1. AlAgK2Cl6 [Fm-3m], +1.6% isotropic strain within the (001) plane: PBEsol mean electron mass 0.31 m_e
2. NbLiS3 [R3c], -4.5% isotropic strain within the (0001) plane: PBE volume 18.6 Å³/atom
3. HfNbTaN3 [Amm2]: PBEsol density of states within about 0.2 eV of the Fermi level 0.410 states/eV per atom
4. magnesium ferrite [I41/amd], +0.8% isotropic strain within the (100) plane: PBEsol volume 10.7 Å³/atom; vs expt.: unstrained MgFe2O4 (P4122): volume = 9.98 Å³/atom (diffraction)